Simulation summary

crystal & space group & case & functional & remark & result & expt. \\
\hline
InLiO & P4/mmm, tetragonal & -0.75% (001) biaxial strain & PBEsol & - & density of states within about 0.2 eV of the Fermi level 0.151 states/eV per atom; mean Fermi velocity 7.753 10⁵ m/s; energy relative to the unstrained cell 0.985 meV/atom; mean in-plane stress, positive in tension -1.226 GPa & - \\
Pb$_3$HfSn$_2$O$_9$ & Cmmm, orthorhombic & - & LDA & - & volume 13.3 Å³ per atom & - \\
orthorhombic-I hafnium oxide & Pbca, orthorhombic & - & LDA & doubtful: it includes the strain energy of another functional's geometry & formation energy -3.89 eV per atom & HfO2 (monoclinic, P21/c): formation enthalpy -1144.7 kJ/mol (298 K) \\
ordered In$_{0.25}$Sc$_{0.75}$N & Pmm2, orthorhombic & - & HSE06 & - & calculated band gap 2.44 eV & - \\
In2AlAsSb2 & P3m1 & +3% biaxial strain in the (0001) plane & PBEsol & - & energy relative to the unstrained cell 16.58 meV/atom; mean in-plane stress, positive in tension 2.761 GPa & - \\
wurtzite indium arsenide & P6$_3$mc, hexagonal & - & LDA & doubtful & shear modulus (Hill average) 25.58 GPa; Young's modulus (Hill average) 67.18 GPa; elastic constant C11 95.96 GPa; elastic constant C12 48.90 GPa; elastic constant C13 33.65 GPa; elastic constant C33 115.5 GPa & InAs (F-43m): shear modulus 29.5 GPa (isotropic average of measured elastic constants), Young's modulus 76 GPa (polycrystal) \\
LaPb$_3$ & Pm$\bar{3}$m, cubic & - & SCAN & - & density of states within about 0.2 eV of the Fermi level 0.622 states/eV per atom & - \\
Mo3ReS8 & Imm2 & +0.75% uniaxial strain along [100] & GFN1-xTB (tight binding) & doubtful: it relaxed to a cell whose proportions differ from the given one's by over 8% & volume 17.8 Å³ per atom & - \\
V$_2$NbN$_3$ & P$\bar{6}$m2, hexagonal & lattice fixed to that of Ta$_2$NbN$_3$ & LDA & doubtful & density of states within about 0.2 eV of the Fermi level 0.181 states/eV per atom & - \\
Pb2ZrTiO6 & Pmm2 & started as Pmm2 & PBE & doubtful: it includes the strain energy of another functional's geometry & formation energy -2.37 eV per atom & - \\
In$_3$ScO$_6$ & R3, rhombohedral & -1.5% (0001) biaxial strain & MACE-MPA-0+D3(BJ) (machine-learned potential) & - & volume 12.5 Å³ per atom & - \\
4H-zinc sulfide & - & initial structure: P63mc, variant 2 & PBEsol & - & volume 19.2 Å³ per atom & volume 19.81 Å³/atom (4-layer polytype, diffraction) \\
ordered TiSe$_{0.5}$S$_{0.5}$ & Pmm2, orthorhombic & +3.6% (010) biaxial strain & SevenNet-l3i5 (machine-learned potential) & - & volume 17.1 Å³ per atom & - \\
GeSi$_2$O$_6$ & C2, monoclinic & - & LDA & - & calculated smallest direct gap 4.566 eV & - \\
ordered Hf$_{0.5}$Ti$_{0.5}$S$_2$ & P$\bar{3}$m1, trigonal & - & PET-OMat-S+D3(BJ) (machine-learned potential) & - & lowest optical phonon at the zone centre (negative if imaginary) 29.29 cm⁻¹ & - \\
Au$_2$Ag$_3$Pd$_3$ & P4mm, tetragonal & - & EAM (force field) & without LO-TO splitting & highest zone-center phonon frequency 182 cm⁻¹ & - \\